Within PBEsol+U, Hf3SiO8 (P-43m) (on the lattice of Hf3TiO8) is found to have a calculated electronic band gap of 4.14 eV.

NbW₃Se₈ (Pmm2, #25) ((010) in-plane biaxial strain of -3%, no out-of-plane cell relaxation) was studied in GFN1-xTB (tight binding), where its calculated electronic band gap equals 0.00 eV.

In the lab, unstrained Sr2NiTeO6 (C2/m) shows a band gap of 3.71 eV (powder, 298 K, diffuse reflectance). Within r²SCAN, Sr₂NiTeO₆ (I4/m, #87) (uniaxial strain ε = -0.5% along [001]) (remark: not the ground state) is found to have a calculated electronic band gap of 1.78 eV.

BAlNSb (R3m, #160) (P = 4 GPa) was studied in GGA-PBEsol, where its calculated electronic band gap equals 0.00 eV.

MgCd₂HgTe₄ (Cm, #8) (+2.4% uniaxial deformation along [001], cell otherwise fixed) was studied in WC, where its calculated electronic band gap equals 0.65 eV.

Within r²SCAN, Hf₃ZrO₈ (P1, #1) ((001) in-plane biaxial strain of +1.5%, no out-of-plane cell relaxation) is found to have a calculated electronic band gap of 4.52 eV.

WMo₃Te₈ (Pmm2, #25) was studied in GLLB-SC, where its calculated electronic band gap equals 1.15 eV.

Within LDA, Ga3NPAs (P3m1) (+3.6% biaxial strain in the (11-20) plane) is found to have a calculated electronic band gap of 0.00 eV.

GeSi₂O₆ (C2, #5) was studied in r2SCAN+D3(BJ), where its calculated electronic band gap equals 5.63 eV.

Sn₃Pb₃Si₂ (Pmm2, #25) was studied in r²SCAN, where its calculated electronic band gap equals 0.00 eV.

An isolated sheet of SnGeSeTe (uniaxial ΔL/L_0 = +1.6% along the in-plane direction orthogonal to a shortest lattice vector) was studied in HSE06@PBE (remark: doubtful: the step to a band edge, which was taken from another method's bands, may not hold here), where its calculated electronic band gap equals 0.81 eV.

Within rVV10, KSc₂CuO₄ (C2/m, #12) is found to have a calculated electronic band gap of 2.65 eV.

LiMnRhO₄ (Imma, #74) (uniaxial strain ε = -1% along [100]) was studied in GGA-PBEsol, where its calculated electronic band gap equals 0.27 eV.

Within PBEsol0, HfZr₂TiO₈ (C222, #21) (uniaxial strain ε = -1.6% along [001]) is found to have a calculated electronic band gap of 5.35 eV.

Experimentally, SnO2 (rutile, P42/mnm) has a band gap of 3.8 eV (powder, UV-vis-NIR diffuse reflectance). SnO₂ (C222₁, #20) was studied in HSE06@PBE, where its calculated electronic band gap equals 3.70 eV.

Experiment gives CdAs2 (I4122) a band gap of 1.0 eV (298 K). CdAs₂ (I4₁22, #98) was studied in PBE0, where its calculated electronic band gap equals 1.75 eV.